DFT (PBEsol) run on PtTe2, sheet, +4% biaxial strain in its plane finished: ionization energy = 4.83 eV
PET-MAD-S 1.6 (machine-learned potential) run on rock-salt ZrN (Fm-3m), -3% biaxial strain in the (001) plane finished: cell volume per atom = 11.6 Å³ per atom; vs experiment: unstrained ZrN (Fm-3m): volume = 11.99 Å³/atom (diffraction)
WC run on cubic BaTiO3, Pm-3m starting model finished: computed minimum direct band gap = 1.871 eV; vs experiment: band gap = 3.41 eV (thermal gap from high-temperature equilibrium conductivity (above 600 C), conductivity minimum vs PO2)
revPBE run on In2GaSe3 (P-3m1, trigonal) finished: DOS near E_F (about ±0.2 eV) = 0.406 states/eV per atom